Calculated properties

DFT-HSE06 predicts that BaTeF6 [C2/m] (remark: doubtful) has a volume of 25.5 Å³/atom. Experimentally, BaTeF6 (Fdd2) has a volume of 16.11 Å³/atom (diffraction).
HSE03 gives MgCd3S3Se [P3m1] a volume of 25.7 Å³/atom.
DFT-r2SCAN gives Hf2ZrAu3Ag3Zn3 [Imm2] a mean distance from Zr to its 8 nearest neighbours of 2.851 Å.
rSCAN gives Pd5Mg [P-62m] (on the lattice of Pd5Zn) (remark: doubtful) a density of states within about 0.2 eV of the Fermi level of 1.101 states/eV per atom.
DFT-r2SCAN gives Na5BrI4 [I4/mmm] a lattice constant a of 4.512 Å, a lattice constant c of 31.79 Å, a density of 3.604 g/cm³ and a mean distance to the nearest neighbour of 3.108 Å.
DFT (LDA) gives MnP-type VS (+2.25% shear strain between [001] and [100]) a density of states within about 0.2 eV of the Fermi level of 0.897 states/eV per atom, an energy relative to the unstrained cell of 3.218 meV/atom and a shear stress of 3.562 GPa.
DFT-r2SCAN gives AlCu [I41/amd] a density of states within about 0.2 eV of the Fermi level of 0.339 states/eV per atom, a mean Fermi velocity of 9.027 10⁵ m/s, a Drude plasma energy (mean over directions) of 7.920 eV, a Drude plasma energy (in the basal plane) of 8.161 eV, a Drude plasma energy (along c) of 7.416 eV and a resistivity times mean free path, ρλ (mean over directions) of 8.166 10⁻¹⁶ Ω m².
MACE-MPA-0 (machine-learned potential) gives Zr2Al [I4/mcm] a volume of 20.9 Å³/atom.
DFT-PBEsol gives CsLiTeO4 [F-43m] an electron effective mass of 0.73 m_e.
evGW@r2SCAN predicts that CdAgGaSe2S [P1] has a calculated smallest direct gap of 1.224 eV.
vdW-DF3-opt1 gives NiAs-type NbS a density of states within about 0.2 eV of the Fermi level of 0.673 states/eV per atom and a mean Fermi velocity of 5.120 10⁵ m/s.
DFT-PBEsol predicts that YAgSeS [P3m1] (1 + 1 superlattice) has a bulk modulus of 67 GPa.
MACE-MPA-0 (machine-learned potential) predicts that CsK2Tl3I6 [Cm] has a volume of 48.6 Å³/atom.
B3LYP predicts that Cd3SeS2 [Cmc21] has a calculated band gap of 2.23 eV.
DFT-HSE06 gives TaP2 [C2/m] a volume of 15.7 Å³/atom.
HSEsol gives CrB-type ScSi [Cmcm] a calculated band gap of 0.00 eV. Experiment gives ScSi (Cmcm) a band gap of 0 eV (metallic, no gap).
PET-MAD-S 1.6 (machine-learned potential) gives stannite Ag2ZnSnTe4 an elastic constant C44 of 21.63 GPa, a Poisson's ratio (Hill average) of 0.341, a longitudinal speed of sound in a polycrystal of 3.289 km/s, a transverse speed of sound in a polycrystal of 1.614 km/s and an elastic Debye temperature of 169.4 K.
DFT-PBEsol predicts that HfAuCu4 [F-43m] (at 4 GPa) (remark: without LO-TO splitting) has a highest zone-center phonon of 361 cm-1.
r2SCAN+rVV10 predicts that Pb2BiNbO6 [R3] has a volume of 15.7 Å³/atom.
MACE-MPA-0 (machine-learned potential) predicts that In4Al2NSb5 [Pm] has a lowest optical phonon at the zone centre (negative if imaginary) of 33.58 cm⁻¹.
DFT-r2SCAN gives CoPtB2 [Amm2] a density of 12.43 g/cm³, a mean distance to the nearest neighbour of 1.995 Å, a lattice constant a of 3.123 Å, a lattice constant b of 3.162 Å, a lattice constant c of 7.461 Å and a mean distance from the Pt site to its 7 nearest neighbours of 2.274 Å.
MN12-SX predicts that Ba2LaTaO6 [C2/m] has a calculated smallest direct gap of 5.270 eV.
DFT-PBEsol predicts that FrK3I4 [Cmmm] has a calculated smallest direct gap of 3.643 eV.
DFT-PBEsol gives VAu3 [P4/nmm] a density of states within about 0.2 eV of the Fermi level of 0.735 states/eV per atom.
DFT-r2SCAN predicts that Ga2Se2Te [I41md] (-3% uniaxial strain along [001], other dimensions held) has a mean distance to the nearest neighbour of 2.439 Å, a shortest distance from Se to its first shell of neighbours of 2.406 Å and a longest distance from Se to its first shell of neighbours of 2.466 Å.
HSE12+SOC predicts that Ir2PdAl3 [P4/mmm] has a calculated band gap of 0.00 eV.
r2SCAN+D3(BJ)-ATM+SOC predicts that ZrSnTi2Te8 [C2/m] has a density of states within about 0.4 eV of the Fermi level of 0.413 states/eV per atom.
DD-RSH-CAM gives Ga2AlN3 [P3m1] (+3% uniaxial strain along [0001]) a calculated smallest direct gap of 3.815 eV. As measured, Ga2AlN3 (alloy, P63mc) has a band gap of 4.09 eV (film, photoluminescence peak).
DFT-r2SCAN predicts that Nb5Ga [P2/m] (+1.5% uniaxial strain along [100], other dimensions held) (remark: without LO-TO splitting) has a highest zone-center phonon of 233 cm-1.
PET-OMat-S (machine-learned potential) predicts that Ba2BiTaO6 [C2/m] (+2% uniaxial strain along [001]) has a volume of 16.3 Å³/atom.
DFT-r2SCAN predicts that HgCd2S2Se [I-4m2] has a bulk modulus of 57 GPa.
DFT-PBEsol predicts that V2Al3 [C2/m] (-1% uniaxial strain along [001]) has a volume of 14.2 Å³/atom.